Simulation summary

Ni3 Rh1 Se8 (space group P3̄m1) by PBEsol+DMFT => maximum long-time d-shell magnetic moment in the paramagnetic phase 0.060 Bohr magnetons, largest instantaneous d-shell moment m_inst 1.206 Bohr magnetons, quasiparticle mass enhancement factor m*/mb 1.116
Ga7P3As3Sb (space group Cm), neutral Ga vacancy (site 6 of 7), 42-atom cell by HISS => theoretical E_gap (HOMO-LUMO) 0.000 eV
Ba2CaAl2P4 (space group C2/m) by DFT-PBEsol (remark: doubtful: the gap is so narrow that the bands may be inverted) => conduction-band effective mass 0.29 m0
MoSi2-type Au₂Al, (101) face, 9.3 Å thin film by r2SCAN+SOC => surface energy γ 1.25 J m-2
Al2 Ga1 P3 (space group Pm), silicon atom occupying a phosphorus lattice site (site 4 of 6), substitution level 1/12 by DFT (LDA) => theoretical max. energy gap near EF 0.954 eV, theoretical E_gap (HOMO-LUMO) 0.000 eV
C5 Hf1 Ta4 (space group I4/mmm) by DFT-r2SCAN => unit cell dimension a 3.182 Å, unit-cell parameter c 22.45 Å, volumetric mass density 14.06 g/cm^3, average nearest-neighbour interatomic distance 2.231 Å, separation of the closest pair of atoms 2.220 Å
γ-Ti₃O₅ (space group C2/c), vanadium atom occupying a titanium lattice site (site 2 of 2), substitution level 1/12 by DFT-PBEsol => electronic DOS in a window of about ±0.4 eV centered on the Fermi energy 0.639 states/eV per atom, DOS spin polarization near EF -3.02 %, total magnetization of the cell 1.472 Bohr magnetons, maximum spin magnetic moment on a single atom 1.468 Bohr magnetons
B1 Cu1 S1 Se1 (space group I2₁2₁2₁) by DFT-HSE06 => unit cell dimension a 5.075 Å, b 5.283 Å, unit-cell parameter c 9.254 Å, volumetric mass density 4.963 g/cm^3, average nearest-neighbour interatomic distance 2.069 Å, average distance from Se to its 2 nearest neighbors 2.076 Å
As1 Cu1 Pd1 Sb1 Sr1 (space group P4/nmm), (100) face, 4.5 Å thin film by DFT-r2SCAN (remark: doubtful) => electronic DOS in a window of about ±0.2 eV centered on the Fermi energy 0.422 states/eV per atom
MgWPd6 (space group P4/mmm) by DFT-HSE06 => electronic DOS in a window of about ±0.4 eV centered on the Fermi energy 0.266 states/eV per atom
ordered Ba₂Si₀.₅Ge₀.₅ (space group R3̄m) by r2SCAN+D3(BJ)-ATM => average volume per atom 42.0 Å3/atom
Fe3Co2Ni (space group P4mm), (110) surface, 3.5 Å film by HISS => net magnetic moment μ 2.33 μB/atom
Ag1 Si1 Sr1 (space group P6₃/mmc) by vdW-DF3-opt2 => electronic DOS in a window of about ±0.4 eV centered on the Fermi energy 0.715 states/eV per atom
ordered Mg₀.₅Zn₀.₅S₀.₆₂₅Te₀.₃₇₅ (space group P3m1), phosphorus atom occupying a sulfur lattice site (site 3 of 5), substitution level 1/15 by DFT-r2SCAN => unit cell dimension a 4.074 Å, unit-cell parameter c 27.29 Å, average bond length at the dopant site (4 nearest neighbors) 2.368 Å, relative change in mean atomic volume -0.437 %
Au1 C2 Cs1 (space group P4/mmm), (110) face, 16.7 Å thin film by r2SCAN+rVV10+SOC => ionization energy 4.39 eV
Ga2 Pt2 Rh1 (space group P3̄m1), (101̄0) face, 10.7 Å thin film by mTASK => work function Φ 4.30 eV
Ca1 O4 Se1 (space group Cmce), sulfur atom occupying an oxygen lattice site (site 1 of 3), substitution level 1/16 by DFT-PBEsol => substitution energy 2.67 eV
MgPtIn (space group I4mm), (100) surface, 5.2 Å film by rev-vdW-DF2 => electronic DOS in a window of about ±0.2 eV centered on the Fermi energy 0.406 states/eV per atom
Cu1 La3 O6, (110) slab, ~10 Å thick, indexed on the ordered crystal's axes, outermost O replaced by S by OFR2 => E_vac − E_CBM 5.02 eV
Cr5Ir4 (space group I4/mmm) by DFT-HSE06 => electronic DOS in a window of about ±0.4 eV centered on the Fermi energy 0.798 states/eV per atom
Hf1 Ti1 Zr7 (space group P6̄m2) by DFT-HSE06 => electronic DOS in a window of about ±0.4 eV centered on the Fermi energy 0.690 states/eV per atom, mixing energy relative to TiZr₈ and TiHf₈ in the P6/mmm structure -18.18 meV/atom
Ga1 S1 (space group R3̄m), germanium atom occupying a sulfur lattice site, substitution level 1/14 by DD-r2SCANH (remark: doubtful) => theoretical max. energy gap near EF 1.389 eV; vs experiment: Ga1 S1 (3-layer polytype, R-3m): band gap = 2.55 eV (film, room-temperature photoluminescence)
N1 P1 Si2 (space group P2/m) by r2SCAN0 => optical absorption threshold at 10 per micron 3.023 eV, power reflection coefficient at 589 nm 23.92 %, n(589 nm) 2.914, extinction coefficient κ (λ = 589 nm) 0.040, n(193 nm) 2.726, extinction coefficient κ (λ = 193 nm) 1.476
W4O6I5Br3 (space group P1) by DFT-HSE06 (remark: doubtful: it includes the strain energy of another functional's geometry) => mixing energy relative to W₂O₃I₄ and W₂O₃Br₄ in the C2/m structure -5.800 meV/atom
Co1 Fe2 In2 Ir1 Ti2 (space group P4̄m2) by SevenNet-0 (machine-learned potential) => mixing energy relative to TiFeIrIn and TiFeCoIn in the F4̄3m structure 4.609 meV/atom
Ga2Al4AsSb5 (space group P3m1), Mg substituting for Al (site 2 of 4), 1 in 16 by DFT-HSE06 (remark: doubtful) => theoretical max. energy gap near EF 0.670 eV, total magnetization of the cell 0.000 Bohr magnetons, maximum spin magnetic moment on a single atom 0.000 Bohr magnetons
MgZn5S5Se (space group R3m), neutral S vacancy (site 4 of 5), 36-atom cell by DFT-r2SCAN => theoretical max. energy gap near EF 2.020 eV, theoretical E_gap (HOMO-LUMO) 2.020 eV
Ta5B2P (space group Fmmm), Co substituting for Ta (4-fold site), 1 in 20 by DFT-r2SCAN => unit cell dimension a 8.636 Å, b 8.646 Å, unit-cell parameter c 11.49 Å, average bond length at the dopant site (4 nearest neighbors) 2.425 Å, relative change in mean atomic volume -1.649 %
Sn4GeSi3 (space group R3m) by MS1 (remark: doubtful: the average over energy may be far from the value at the Fermi level itself, and can even change the other way) => electronic DOS in a window of about ±0.4 eV centered on the Fermi energy 0.196 states/eV per atom
Ba3 Bi2 Li2 Na1 Sb1 (space group Amm2) by WC => average volume per atom 33.5 Å3/atom
Ag1 Bi1 Fr2 I6 (space group Fm3̄m), lead atom occupying a bismuth lattice site, substitution level 1/4 by DFT-r2SCAN => unit cell dimension a 12.16 Å, average bond length at the dopant site (6 nearest neighbors) 3.154 Å, relative change in mean atomic volume -0.351 %
La1 Mg8 (space group I4/mmm) by SevenNet-0 (machine-learned potential) (remark: doubtful: it relaxed to a cell whose proportions differ from the given one's by over 8%) => lowest Γ-point phonon frequency excluding acoustic modes (imaginary reported as negative) 82.26 1/cm